First-principles data

formula  space group  measured  theory  V/N [Å^3/atom]
Al2Ti  Cmmm  volume = 16.09 Å³/atom (diffraction)  PET-OMAD-S (machine-learned potential)  15.6
Ni2Pt  I4/mmm  -  GGA-PBEsol  12.1
Cu6Ni  C2/m  -  GGA-PBEsol  11.2
dinickel boride  I4/mcm  volume = 8.82 Å³/atom (diffraction)  GGA-PBEsol  8.5
SnGeSi4O12  C222  -  GGA-PBEsol  15.4
zircon-type ScAsO4  I41/amd  -  SevenNet-l3i5 (machine-learned potential)  12.0
La2K2SiC3O12  Pm  -  SevenNet-0 (machine-learned potential)  14.7
LuTaO4  C2/m  LuTaO4 (P2/c): volume = 11.92 Å³/atom (diffraction)  GGA-PBE  15.2
Sc4InYN6  Cmmm  -  PET-MAD-S 1.6 (machine-learned potential)  12.2
rhombohedral Sn2K2O3  -  volume = 21.28 Å³/atom (diffraction)  r²SCAN  21.3
chalcopyrite silver indium sulfide  -  volume = 24.16 Å³/atom (diffraction)  PET-OMat-S (machine-learned potential)  25.2
D019 CdMg3  -  -  GGA-PBE  21.9
MgCdO2  P4/mmm  -  PET-MAD-S 1.6 (machine-learned potential)  11.5
Al2In3P3As2  Cm  -  GGA-PBEsol  24.7
AlGa3P3Sb  Pmm2  -  GFN1-xTB (tight binding)  23.4
rhodium(III) sulfide  R-3c  Rh2S3 (Pbcn): volume = 15.54 Å³/atom (diffraction)  PET-OMAD-S+D3(BJ) (machine-learned potential)  15.4
MoW3  R-3m  -  MACE-MPA-0 (machine-learned potential)  15.9
Sn4TeS3Se4  P3m1  -  PBE+D3(BJ)  25.1
PtHfS2Te2  Pm  -  rev-vdW-DF2  24.0
L10 FeNi  -  volume = 11.49 Å³/atom (diffraction)  MACE-MPA-0 (machine-learned potential)  11.4
Hf2Te2HF3  Fmmm  -  GGA-PBE  23.2
HfSnSiO6  P2  -  MACE-MPA-0+D3(BJ) (machine-learned potential)  19.9
MoCrO6  Pm  -  r2SCAN+rVV10  14.2
SnSi2CGe2  Imm2  -  LDA  18.6
CdI2-type nickel ditelluride  -  volume = 22.94 Å³/atom (diffraction)  GGA-PBE  24.0
Pd2GeSi  P21/m  -  GGA-PBE  15.9
B1 sodium chloride  -  volume = 22.19 Å³/atom (diffraction)  PBE+D3  22.4
Cu3Ni  Pmmm  -  EAM (force field)  11.7
ScGeSi  F222  -  PET-OMAD-S (machine-learned potential)  18.0
SeS3  Im-3m  -  LDA  17.4
In3PAsSb  Imm2  -  PET-OMAD-S (machine-learned potential)  29.2
WGeSi  Cmcm  -  GGA-PBEsol  14.2